formula, space group, method, remark, bulk over shear modulus, longitudinal sound speed [km/s], transverse sound speed [km/s], mean sound speed [km/s], Debye temperature [K], minimum lattice thermal conductivity [W/(m K)], experiment
SrAgSF, P4/nmm, r2SCAN, -, 2.04, 4.44, 2.42, 2.70, 302, 0.73, -
Sr3NbV2O9, P2, r²SCAN+U, -, 1.64, 7.56, 4.38, 4.87, 631, 1.7, -
Tl3Co(NO2)6, Fm-3, r²SCAN+U, -, 2.47, 2.87, 1.47, 1.65, 204, 0.56, -
NdP3O9, C2221, r2SCAN, -, 2.31, 5.75, 3.02, 3.37, 422, 1.2, -
Mg2Al2Te2Se3, P-3m1, r²SCAN+rVV10, -, 1.72, 3.81, 2.18, 2.42, 244, 0.52, -
Sr5(BO3)3F, Pnma, r2SCAN, -, 2.10, 5.30, 2.86, 3.19, 395, 1.1, -
NbGa, I41/amd, r2SCAN, "metallic, and in good metals electrons carry most of the heat", 2.16, 5.76, 3.08, 3.44, 402, 1.0, -
MgSeO3, Pnma, r2SCAN, -, 1.52, 6.32, 3.74, 4.15, 549, 1.5, -
Co2NbSn, Fm-3m, r2SCAN, "metallic, and in good metals electrons carry most of the heat", 2.20, 5.68, 3.02, 3.37, 411, 1.1, -
VMoIr6, P-6m2, r2SCAN, "metallic, and in good metals electrons carry most of the heat", 1.73, 5.75, 3.29, 3.65, 450, 1.2, -
Mn3Se4, P-1, r2SCAN, "metallic, and in good metals electrons carry most of the heat", 1.86, 3.79, 2.12, 2.36, 254, 0.58, -
V3Ga2N, P4132, r2SCAN, "metallic, and in good metals electrons carry most of the heat", 1.75, 7.24, 4.12, 4.58, 600, 1.7, -
Mg4Au3Bi, R-3m, r2SCAN, "metallic, and in good metals electrons carry most of the heat", 3.27, 3.12, 1.46, 1.64, 179, 0.45, -
LaMg2NiAl, P4/mmm, r2SCAN, "metallic, and in good metals electrons carry most of the heat", 1.40, 5.37, 3.25, 3.59, 384, 0.85, -
Ba4SnP, P4/mmm, r2SCAN, "metallic, and in good metals electrons carry most of the heat", 2.26, 3.01, 1.59, 1.77, 151, 0.28, -
ScHf5Zr2, Fmm2, r2SCAN, "metallic, and in good metals electrons carry most of the heat", 1.74, 4.14, 2.36, 2.62, 276, 0.61, -
U2RhIn8, P4/mmm, r2SCAN, "metallic, and in good metals electrons carry most of the heat", 1.68, 3.80, 2.19, 2.43, 252, 0.55, "Debye temperature 150 K (tetragonal Ho2CoGa8-type, single crystal, calorimetric, specific heat)"
SrPdAl9, P63/mmc, r2SCAN, "metallic, and in good metals electrons carry most of the heat", 2.18, 5.97, 3.19, 3.56, 399, 0.97, -
Ca3Ni2O6, I4/mmm, r²SCAN+U, "metallic, and in good metals electrons carry most of the heat", 2.08, 7.09, 3.84, 4.28, 561, 1.6, -
Ba6Rh2Te, P-31m, r2SCAN, "metallic, and in good metals electrons carry most of the heat", 2.97, 2.49, 1.20, 1.35, 112, 0.21, -
YIrB4, Cmmm, r2SCAN, "metallic, and in good metals electrons carry most of the heat", 1.50, 7.13, 4.24, 4.69, 643, 1.8, -
Y6P2Se3S, C2/m, r2SCAN, "metallic, and in good metals electrons carry most of the heat", 1.56, 5.56, 3.27, 3.62, 378, 0.83, -
Ba4Au3Al, Pmm2, r2SCAN, "metallic, and in good metals electrons carry most of the heat", 2.54, 2.48, 1.26, 1.41, 129, 0.26, -
Pd4AuSe8, F-43m, r2SCAN, "metallic, and in good metals electrons carry most of the heat", 3.78, 3.37, 1.49, 1.68, 176, 0.44, -